DFT results

- Sr2LaMn2O7 (space group I4mm), spins ferromagnetic: r²SCAN electronic DOS in a window of about ±0.4 eV centered on the Fermi energy 0.090 states/eV per atom, spin polarisation near the Fermi level 99.90 %, maximum site-projected spin moment 3.317 μB; vs experiment: Sr2LaMn2O7 (bilayer Ruddlesden-Popper, tetragonal, type-A AFM, I4/mmm): ordered moment = 2.63 μB (for Mn, 20 K, single crystal neutron diffraction)